DFT results

Task: estimate the r2SCAN result for indium(II) telluride (Immm, #71).
Answer: volume per atom 30.1 Å³/atom
When InTe (Fm-3m) is measured, the volume is 29.22 Å³/atom (diffraction).